First-principles data

MnFePtNi [Pmmm], uniaxial strain ε = +3% along [001] by PBEsol → cell volume per atom 12.4 Å^3/atom
TaVNb₂O₁₀ [Cm] by r²SCAN → m_h* (harmonic average over directions) 2.771 m_e
CeCuSn [P6₃mc] by SevenNet-l3i5 (machine-learned potential) → ΔH_f -0.47 eV per atom
Zr₂Rh₄AlBi [R-3m] by r²SCAN → cell volume per atom 17.1 Å^3/atom
Ba₂ZrTiO₆ [Fm-3m], at a pressure of 7.5 GPa by PBE → electron effective mass 0.61 m_e
Pb₂TiMnO₆ [P4/mmm] by HSE06 → maximum atom-resolved spin moment 2.857 μ_B
FePtNi [P3m1] by PET-OMat-S (machine-learned potential) (remark: without LO-TO splitting) → highest-frequency Γ mode without LO–TO splitting 278 cm⁻¹
YGaAl₂N₄ [P-42m] by SevenNet-0+D3(BJ) (machine-learned potential) → ΔH_f -1.14 eV per atom
SnSi₅C₆ [C2] by r²SCAN → electron effective mass 0.29 m_e
NiAs-type PtSn, uniaxial strain ε = -1% along [0001] by r²SCAN → lattice parameter a 4.153 angstrom, cell parameter along the c axis 5.426 angstrom, density 12.86 g cm⁻³, average nearest-neighbor distance ⟨d_NN⟩ 2.734 angstrom, shortest Sn–neighbor distance in the first coordination shell 2.755 angstrom, maximum first-shell bond length around tin 2.755 angstrom [measured: unstrained PtSn (niggliite, nickeline group, P63/mmc): density = 13.18 g/cm³; unstrained PtSn (P63/mmc): a = 4.101, c = 5.441 Å (diffraction)]
TiReS₂Se₂ [P-6m2], at a pressure of 6 GPa by PBE+D3(BJ) → spin polarisation near the Fermi level 17.87 %, maximum atom-resolved spin moment 0.182 μ_B
CsRbAu₂O₄ [Amm2] by LDA (remark: doubtful: it relaxed to a cell whose proportions differ from the given one's by over 8%) → computed band gap 1.25 eV
B2 rhodium aluminide by PBE → cell volume per atom 13.5 Å^3/atom
Ta2Se5 [Cmmm], at 1 GPa by LAK (remark: doubtful: the average over energy may be far from the value at the Fermi level itself, and can even change the other way) → density of states N(E) averaged over approximately E_F ± 0.2 eV 0.543 states/eV per atom
SnGeO₃ [R32] by PBE → density 6.146 g cm⁻³, average nearest-neighbor distance ⟨d_NN⟩ 2.035 angstrom, lattice parameter a 5.634 angstrom, cell parameter along the c axis 14.11 angstrom, ⟨d_NN⟩ (Sn site, 3-fold coordination) 2.297 angstrom
VSe₂ (vanadium(IV) selenide), nanosheet by LDA → spin polarisation near the Fermi level -6.07 %
CaCuSi [P-62m] by PBEsol → density of states N(E) averaged over approximately E_F ± 0.2 eV 0.503 states/eV per atom, arithmetic mean of the Voigt and Reuss shear moduli 45.36 GPa, Hill-averaged Young's modulus 113.9 GPa, c11 117.2 GPa, c12 48.76 GPa, c13 55.34 GPa
rhombohedral potassium metaniobate [R3m], at a pressure of 4 GPa by GW (G₀W₀@PBE) → computed band gap 3.17 eV
Ca₄PBiO [I4mm], (100) in-plane biaxial strain of +0.5% by PET-MAD-S 1.6 (machine-learned potential) → cell volume per atom 24.5 Å^3/atom
ErGa₃ [Pm-3m], at a pressure of 10 GPa by AM05+U → net spin moment 0.74 Bohr magnetons per atom
GaAlN2 [P3m1], -2% biaxial strain in the (0001) plane by PBE (remark: doubtful: it includes the strain energy of another functional's geometry) → strain energy E_s 21.79 meV/atom
CaCuO₂ [P4/mmm] by PBE → density of states N(E) averaged over approximately E_F ± 0.2 eV 0.185 states/eV per atom, average Fermi velocity 6.482 10⁵ m/s
Al₂NP [R-3m] by PBEsol → cell volume per atom 11.8 Å^3/atom
TaNb₂Ru₃ [P4/mmm] by PBE → cell volume per atom 16.0 Å^3/atom